Computed values

Formula  Symmetry  System  Method  Remark  Result  lab value
alpha-Ga2O3  R-3c  (0001) in-plane biaxial strain of -1%  PET-OMat-S (machine-learned potential)  -  volume 10.0 Å³/atom  unstrained Ga2O3 (C2/m): volume 10.44 Å³/atom (273 K, diffraction)
Ge4SSeTe2  Pm  -  DFT (LDA)  doubtful: the gap is so narrow that the bands may be inverted  mean electron mass 0.31 m_e  -
Si2CGe  P3m1  at 12 GPa  DFT (LDA)  -  density of states within about 0.2 eV of the Fermi level 0.199 states/eV per atom  -
ordered Ge0.75Si0.25  R3m  -  DFT-PBE  -  calculated smallest direct gap 0.220 eV  -
SbAlN2  Pmc2_1  -  DFT-PBE  -  volume 17.6 Å³/atom  -
SmPd2Ga2  I4/mmm  -2.4% uniaxial strain along [100]  DFT-PBE  -  volume 19.5 Å³/atom  unstrained SmPd2Ga2 (I4/mmm): volume 18.52 Å³/atom (298 K, diffraction)
VNb2MoSi8  P4/mmm  -  DFT-PBE  doubtful: it includes the strain energy of another functional's geometry  energy of formation -0.42 eV/atom  -
ordered Sc0.8In0.2N  Immm  (010) in-plane biaxial strain of +1.6%  DFT-PBE  -  calculated smallest direct gap 0.716 eV  -
Mg2GeSiN4  P2_1  -  PET-OMat-S (machine-learned potential)  -  lowest optical phonon at the zone centre (negative if imaginary) 183.4 cm⁻¹  -
A-type Y2O3  -  -  CHGNet 0.3.0 (machine-learned potential)  without LO-TO splitting  top optical phonon 482 cm-1  Y2O3 (Ia-3): highest zone-centre phonon 592 cm⁻¹ (powder, Raman)
Li2Mn3NbO8  C2/m  -  vdW-DF  -  volume 11.5 Å³/atom  -
Mg2GeSiO6  R3  -  DFT-PBEsol  -  lowest optical phonon at the zone centre (negative if imaginary) 241.6 cm⁻¹; mean electronic relative permittivity 3.398; long-wavelength refractive index (mean over directions) 1.843; birefringence (extraordinary less ordinary index) -0.076  -